First-principles data

B3LYP gives spinel CoCr2O4 a spin moment of Co of 2.48 μB and a spin moment of Cr of 2.46 μB.

revPBE predicts that CoTa2O6 (space group P42/mnm) has a spin moment of Co of 2.51 μB.

LAK predicts that orthorhombic CoGa2O4 (space group Imma) has a spin moment of Co of 2.59 μB.

vdW-DF2 gives cubic CoO (space group Fm-3m) a spin moment of Co of 2.39 μB. Experiment gives CoO (Fm-3m) an ordered moment of 3.8 μB (for Co, bulk).

optB86b-vdW predicts that Heusler Co2FeGa has a spin moment of Co of 1.21 μB and a spin moment of Fe of 2.76 μB.

PBE+U predicts that perovskite RbCoF3 has a spin moment of Co of 2.62 μB. As measured, RbCoF3 (phase not stated) has an ordered moment of 3 μB (for Co, 4.2 K).

revPBE+D3 gives C15 TaCo2 (space group Fd-3m) a spin moment of Co of 0.33 μB.

rev-vdW-DF2 predicts that Heusler Co2FeGe (space group Fm-3m) has a spin moment of Co of 1.36 μB and a spin moment of Fe of 2.80 μB. Experiment gives it an ordered moment of 2.56 μB (for Fe, 5 K, powder neutron diffraction).

PBE+D3 predicts that MnP-type CoP has a spin moment of Co of 0.00 μB.

BEEF-vdW predicts that olivine Co2SiO4 has a spin moment of Co of 2.53 μB. As measured, it has an ordered moment of 3.3 μB (olivine, for Co, neutron diffraction).

revTPSS predicts that orthorhombic Co2Si (space group Pnma) has a spin moment of Co of 0.54 μB.

HSE06 predicts that corundum-type Co4Nb2O9 has a spin moment of Co of 2.62 μB. In the lab, it shows an ordered moment of 2.32 μB (trigonal, for Co, neutron diffraction).